First-principles data

Crystal; Space group; Case; expt.; Functional; Remark; Result
Li2GaPTe; -; (110)-oriented film, about 10 Å thick (on the ordered crystal's own axes); -; GGA-PBE; -; D(E) averaged from about 0.2 eV below to about 0.2 eV above EF 0.244 states/eV per atom
Ba2Ge; Pnma, no. 62; Sr-for-Ba substitution (4-fold site), 12.5% Sr; -; HSE06 hybrid DFT; -; "computed largest energy gap near the Fermi level 0.326 eV; computed HOMO-LUMO gap 0.326 eV"
Al4P2AsSb; R3m; (11-20) surface, 4.1 Å film; -; HSE06 hybrid DFT; -; ionization potential 6.11 eV
(11-20) Ga3AlAs4 surface; P3m1, no. 156; 8.0 Å film; -; r2SCAN meta-GGA; -; "⟨dNN⟩ 2.422 Å; film thickness measured between the outermost atomic centers 6.435 Å; shortest nearest-neighbor distance 2.398 Å"
Co2Pd; I4/mmm; (110) surface, 7.5 Å film; -; MEAM (force field); -; surface energy 2.14 J m-2
ZrWTi2C4; R-3m, no. 166; -; -; PET-OMat-S (machine-learned potential); -; "elastic modulus C44 193.9 GPa; νH 0.221; polycrystalline longitudinal sound velocity 7.924 km/s; speed of sound (shear waves, polycrystal) 4.742 km/s; θD from elastic constants 704.1 K"
ilmenite nickel(II) titanate; -; -; ordered moment = 2.25 μB (for Ni); mBJ; -; largest local spin magnetic moment μ_spin 1.763 Bohr magnetons
K2OsBr6; Fm-3m; S substituting for Br, 1 in 24; -; GGA-PBEsol; -; "D(E) averaged from about 0.4 eV below to about 0.4 eV above EF 0.440 states/eV per atom; spin polarisation near the Fermi level -53.17 %; cell spin magnetic moment 4.997 Bohr magnetons; largest local spin magnetic moment μ_spin 1.393 Bohr magnetons"
(11-20) MgLu surface; P-6m2, no. 187; 6.5 Å film; -; PET-MAD-S 1.6 (machine-learned potential); -; surface energy 1.00 J m-2
Hf2SSe2Te; P3m1, no. 156; -; -; GGA-PBE; doubtful; D(E) averaged from about 0.4 eV below to about 0.4 eV above EF 0.176 states/eV per atom
BN; F-43m; -; formation enthalpy = -266.9 kJ/mol (powder, 298.15 K, fluorine bomb calorimetry); GGA-PBE; -; enthalpy of formation -1.21 eV per atom
CdO; Fm-3m; (110) surface, 8.3 Å film; bulk CdO (Fm-3m): band gap = 0.8 eV; r2SCAN meta-GGA; -; computed VBM–CBM gap 0.00 eV
perovskite potassium magnesium fluoride; -; neutral vacancy on the F sublattice, 40-atom cell; -; GGA-PBEsol; -; "average outward relaxation of the first-neighbor shell around the defect 0.008 Å; largest displacement of a host atom 0.037 Å"
(010) Pt2SSe2Te surface; Cm, no. 8; 3.8 Å film; -; GGA-PBE; -; EA 4.71 eV
layered hexagonal AlN; P63/mmc; (10-10) surface, 5.7 Å film; AlN (P63mc): electron affinity = 1.9 eV; revPBE+D3; -; EA 3.05 eV
FeCo6; R-3, no. 148; -; -; SevenNet-l3i5 (machine-learned potential); -; V/N 11.1 Å³/atom